Calculated properties

DFT-LDA gives monoclinic Sc3Co6AlIn2 in C2/m, #12 (remark: doubtful: it includes the strain energy of another functional's geometry) a formation energy from the elements of -0.31 eV/atom.
DFT (r2SCAN) predicts that Zn2AsBr in I-42d has a formation energy from the elements of -0.57 eV/atom.
PET-OMAD-S (machine-learned potential) gives monoclinic CuInTeS in Cc, #9 a formation energy from the elements of -0.34 eV/atom.
DFT (PBEsol) gives rhombohedral Ge2SiN4 in R3m, #160 (remark: doubtful: two programs disagree under PBEsol) a formation energy from the elements of -0.41 eV/atom.
r2SCAN+SOC gives trigonal Y3Zn2Ga in P-3m1, #164 a formation energy from the elements of -0.51 eV/atom.
AM05 gives tetragonal Sr2ZnGa3Al4 in P-4m2, #115 a formation energy from the elements of -0.32 eV/atom.
vdW-DF2 gives monoclinic Li5VO5 in C2/m, #12 a formation energy from the elements of -2.48 eV/atom.
DFT (r2SCAN) predicts that orthorhombic Ru5Ag3 in Amm2, #38 has a formation energy from the elements of 0.56 eV/atom.
DFT (PBEsol) gives La2Co4Sb3As in Amm2 a formation energy from the elements of -0.58 eV/atom.
DFT (r2SCAN) gives trigonal CdGa2SiO6 in P-3m1, #164 (remark: doubtful: it includes the strain energy of another functional's geometry) a formation energy from the elements of -1.83 eV/atom.
hybrid DFT (HSE06) gives hexagonal In3AlO6 in P-6m2, #187 a formation energy from the elements of -1.96 eV/atom.
DFT (r2SCAN) gives Pb4ZnS4Se in R3m a formation energy from the elements of -0.55 eV/atom.
hybrid DFT (HSE06) predicts that tetragonal HfRu2Si2 in I4/mmm, #139 has a formation energy from the elements of -0.92 eV/atom.
SOGGA11 gives trigonal GaBP2 in P3m1, #156 a formation energy from the elements of -0.15 eV/atom.
OFR2 predicts that tetragonal NbRh2Cu in P4/mmm, #123 has a formation energy from the elements of -0.39 eV/atom.
hybrid DFT (HSE06) gives InB3Sb2As2 in R3m a formation energy from the elements of 0.24 eV/atom.
DFT (r2SCAN) gives tetragonal ZnAl2S4 in P-42m, #111 a formation energy from the elements of -1.21 eV/atom.
DFT-LDA predicts that AgInSSe in Cc has a formation energy from the elements of -0.42 eV/atom.
DFT (PBEsol) predicts that KRbCa2AsSb in P4mm has a formation energy from the elements of -0.82 eV/atom.
hybrid DFT (HSE06) predicts that orthorhombic In2SeBr2Cl2 in Fmmm, #69 has a formation energy from the elements of -0.53 eV/atom.
DFT (r2SCAN) gives monoclinic Ga3BAsSb2P in Pm, #6 a formation energy from the elements of -0.10 eV/atom.
r2SCAN+rVV10 predicts that AgInTe2 in I-42d (remark: doubtful: it includes the strain energy of another functional's geometry) has a formation energy from the elements of -0.33 eV/atom. In experiments on AgInTe2 (I-42d), the formation enthalpy is -115 kJ/mol, or -0.298 eV per atom (at 298 K, by electromotive force measurements).
DFT (PBEsol) gives Ga2Zn in C2/m a formation energy from the elements of 0.03 eV/atom.
WC gives rhombohedral ZnSiO3 in R3c, #161 (remark: doubtful: it includes the strain energy of another functional's geometry) a formation energy from the elements of -2.11 eV/atom. Experimentally, ZnSiO3 (phase not stated) has a formation enthalpy of -1260 kJ/mol (298 K).
r2SCAN-L predicts that Ti2NiSi2 in P4/mbm has a formation energy from the elements of -0.69 eV/atom.
r2SCAN+D3(BJ) predicts that monoclinic Cd4Hg2Se2TeS3 in C2, #5 has a formation energy from the elements of -0.56 eV/atom.
hybrid DFT (HSE06) gives Ta6AgAu3 in Amm2 a formation energy from the elements of -0.10 eV/atom.
RPA@r2SCAN predicts that tetragonal MgZn3O4 in P-4m2, #115 has a formation energy from the elements of -2.02 eV/atom.
DFT (r2SCAN) predicts that MnCoPtNi in Pmmm has a formation energy from the elements of -0.30 eV/atom.
N12 gives NbNiAl2 in Pmmn a formation energy from the elements of -0.38 eV/atom.
optB88-vdW predicts that trigonal Mg3HgS2Te2 in P3m1, #156 (remark: doubtful: it includes the strain energy of another functional's geometry) has a formation energy from the elements of -0.97 eV/atom.
DFT (PBEsol) predicts that cubic Be4IrTl in F-43m, #216 has a formation energy from the elements of 0.00 eV/atom.